| Crystal | Space group | Case | Theory | Remark | Result | experimental value |
|---|---|---|---|---|---|---|
| monoclinic S2Sb | C2/m, monoclinic | - | HSE06+D3 | - | calculated electronic band gap 1.81 eV | - |
| rhombohedral InSe2Y | R3m, rhombohedral | neutral interstitial O (O_{i}), 28-atom cell, from the pure elements | MACE-MPA-0 (machine-learned potential) | - | formation energy -2.55 eV | - |
| hexagonal PtSnU | P-62m, hexagonal | - | GGA-PBEsol | - | lattice constant a 7.301 Å; c 4.144 Å; mass per unit volume 14.37 g/cc; average nearest-neighbor distance ⟨d_NN⟩ 2.854 Å; minimum interatomic distance 2.769 Å | - |
| tetragonal Nb6PdV | I4/mmm, tetragonal | Pt on the Pd site (Pt_{Pd}), 1 in 4 | r²SCAN | - | N(E) within ~0.4 eV of E_F 0.973 states/eV per atom | - |
| HfTaB4 | P6/mmm | V substituting for Hf, 1 in 4 | BEEF-vdW | - | N(E) within ~0.4 eV of E_F 0.300 states/eV per atom; spin polarisation of the electronic states near the Fermi level 4.65 %; total spin moment per cell 0.719 μB; largest atomic spin magnetic moment 0.576 μB | - |
| In2GaP3 | Pmm2 | As substituting for P (site 4 of 4), 1 in 12 | LMBJ | - | calculated largest E_g near the Fermi energy 1.573 eV; calculated electronic gap between occupied and empty levels 1.573 eV | - |
| triclinic Cs2In4KO4Rb | P1, triclinic | - | RS-DDH | - | calculated electronic band gap 1.58 eV | - |
| rock-salt tin monoselenide | Fm-3m, cubic | - | vdW-DF3-opt2 | - | volume per atom 27.2 Å^3/atom | volume = 27.27 Å³/atom (diffraction) |
| stibioclaudetite (AsO3Sb) | - | Zn on the Sb site (Zn_{Sb}), 1 in 8 | r²SCAN+D3(BJ) | - | lattice constant a 4.605 Å; lattice parameter b 12.94 Å; c 6.693 Å; average nearest-neighbor distance at the 3-coordinate dopant site 1.885 Å; ΔV/V (per-atom volumes) -0.516 % | - |
| tetragonal Ga9Sc2Ti | P4/mmm, tetragonal | Si on the Ga site (Si_{Ga}) (site 4 of 4), 1 in 18 | MACE-MPA-0 (machine-learned potential) | - | ΔE_sub 0.42 eV | - |
| orthorhombic AlN2Y (010) | Pna21, orthorhombic | 10.5 Å film | HSE | - | EA 1.49 eV | - |
| Sc3RhIn3Sn2 | P-62m | (10-10) surface, 19.0 Å film | r²SCAN+SOC | doubtful: it includes the strain energy of another functional's geometry | surface energy per unit area 0.78 J/m2 | - |
| Mn2V2O7 | P-1 | neutral O vacancy (4-fold site), 66-atom cell | HSE12 | doubtful | calculated largest E_g near the Fermi energy 1.194 eV | undoped Mn2V2O7 (beta, monoclinic thortveitite-like, C2/m): band gap = 1.75 eV (powder, UV-vis diffuse reflectance) |
| AlGa2S3 | Cm | - | r²SCAN+D3(BJ) | - | volume per atom 21.8 Å^3/atom | - |
| cubic AlNbRu2 | Fm-3m, cubic | Pt on the Al site (Pt_{Al}), 1 in 8 | r²SCAN | - | lattice constant a 6.161 Å; average nearest-neighbor distance at the 8-coordinate dopant site 2.737 Å; ΔV/V (per-atom volumes) 0.345 % | - |
| monoclinic CdSe2TeZn2 | Cm, monoclinic | neutral Se vacancy (V_{Se}) (next to 1 Cd and 3 Zn), 36-atom cell | r²SCAN | - | average outward movement of the atoms coordinating the defect site -0.107 Å; maximum change in position of a host atom 0.983 Å | - |